Task: estimate the r2SCAN+U fit to orders, Monte Carlo result for rutile vanadium(IV) oxide in No. 136.
Answer: Curie temperature from exchange parameters fitted to energies of magnetic configurations 73 K

Task: estimate the r2SCAN+rVV10 result for hexagonal ordered Cs₀.₇₅Rb₀.₂₅Te in No. 187.
Answer: net magnetization 0.00 μB per atom

Measurements on AgNbRb2Se4 (Fddd) find a volume of 32.20 Å³/atom (diffraction).
Q: What does DFT (PBE) give for orthorhombic AgNbRb₂Se₄ in No. 70?
A: The volume is 34.3 Å³ per atom.

Measurements on Mo3Te3Tl (P63/m) find a volume of 25.20 Å³/atom (diffraction).
Q: What does r2SCAN meta-GGA give for hexagonal Mo₃Te₃Tl in No. 176?
A: The volume is 26.7 Å³ per atom.

Task: estimate the DFT (PBE) result for tetragonal AlLuMn in No. 91.
Answer: heat of formation -0.29 eV/atom

Q: What does DFT (PBE) give for rhombohedral ClCsFe₂O₃ in No. 160?
A: The net magnetization is 1.43 μB per atom.

Task: estimate the r2SCAN+rVV10 result for rhombohedral Li₂O₆RuV in No. 146.
Answer: maximum local magnetic moment 1.30 Bohr magnetons, magnetization 0.00 T and min(E_non-FM) − EFM -52.7 meV per magnetic atom

Task: estimate the r2SCAN meta-GGA result for orthorhombic Na₂O₂Pt in No. 71.
Answer: shear modulus μ 31 GPa and modulus of elasticity in tension 83 GPa

Q: What does DFT (PBE) give for rhombohedral F₆RbV in No. 166?
A: The mass per unit volume is 3.02 g/cm3, the energy relative to competing phases is -172 meV atom⁻¹ and the cohesive energy is 4.52 eV/atom.

Task: estimate the r2SCAN+rVV10 result for orthorhombic F₄MoO₆V₂ in No. 36.
Answer: volume 12.8 Å³ per atom

Q: What does HSE06 hybrid DFT give for triclinic F₇LiMn₂Ni in No. 2?
A: The net magnetization is 0.73 μB per atom.

Task: estimate the r2SCAN+rVV10 result for cubic CrInVZr in No. 216.
Answer: mass per unit volume 7.11 g/cm3, energy relative to competing phases -9 meV atom⁻¹ and cohesive energy 4.56 eV/atom

As measured, YN (Fm-3m) has a volume of 14.65 Å³/atom (diffraction).
Q: What does r2SCAN meta-GGA give for rock-salt YN in Fm-3m?
A: The volume is 14.7 Å³ per atom.

Task: estimate the r2SCAN meta-GGA result for ZrTiAl4 in F-43m.
Answer: volume 16.8 Å³ per atom

Q: What does r2SCAN meta-GGA give for La2FeReN6 in Fm-3m?
A: The net magnetization is 0.31 μB per atom.

As measured, CsClO4 (F-43m) has a volume of 21.01 Å³/atom (diffraction).
Q: What does r2SCAN meta-GGA give for tetragonal caesium perchlorate (CsClO₄) in No. 137?
A: The volume is 20.1 Å³ per atom.

Task: estimate the r2SCAN+U result for orthorhombic F₄H₂Ni₃O₂ in No. 31.
Answer: volume 9.3 Å³ per atom

Task: estimate the PET-OMat, harmonic (on a structure that the potential relaxed and DFT didn't) result for tetragonal H₈MnPu in No. 126.
Answer: wavenumber of the lowest-lying q = 0 optical phonon computed with an ML potential (negative for an unstable mode) 60 cm^-1, ω_max(Γ) (MLIP, no LO-TO splitting) 1892 cm^-1, MLIP-predicted frequency of the softest cell-doubling mode (negative for an unstable mode) 48 cm^-1, largest imaginary phonon frequency from a machine-learning potential (given as negative, 0 if none) 0 cm^-1, maximum phonon frequency (machine-learning potential) 1892 cm^-1 and average vibrational frequency calculated with a machine-learned force field 894 cm^-1

Task: estimate the r2SCAN meta-GGA result for orthorhombic F₇KTe in No. 42.
Answer: volume 19.8 Å³ per atom

Q: What does r2SCAN meta-GGA give for hexagonal Be₃Co₂Lu in No. 191?
A: The shear modulus μ is 28 GPa and the modulus of elasticity in tension is 78 GPa.

Q: What does r2SCAN meta-GGA give for tetragonal AlCuTe₄Zn₂ in No. 82?
A: The mass per unit volume is 5.43 g/cm3, the energy relative to competing phases is 1 meV atom⁻¹ and the cohesive energy is 2.93 eV/atom.

Task: estimate the r2SCAN+rVV10 result for AlTeI in P21/m.
Answer: net magnetization 0.00 μB per atom

Experimentally, NaNO2 (Imm2) has a volume of 13.83 Å³/atom (diffraction).
Task: estimate the r2SCAN+rVV10 result for ferroelectric sodium nitrite.
Answer: volume 12.6 Å³ per atom

Q: What does DFT (PBE) give for Nb5B12 in P6/mmm?
A: The mass per unit volume is 6.08 g/cm3, the energy relative to competing phases is -31 meV atom⁻¹, the cohesive energy is 7.14 eV/atom and the DOS at EF is 0.20 per eV per atom.